First-principles data

## AgAl4 (No. 166)
r2SCAN+rVV10 results
mean atomic volume: 16.1 Å³/atom

## NiGe2 (No. 58)
DFT (r2SCAN) results
remark: without LO-TO splitting
highest Γ-point phonon frequency: 272 cm^-1

## InGa2BN4 (No. 6)
HISS results
mean atomic volume: 10.6 Å³/atom

## CsCl-type BaTe
PBE0 results
mean atomic volume: 37.6 Å³/atom
experiment: BaTe (Fm-3m): volume 42.62 Å³/atom (diffraction)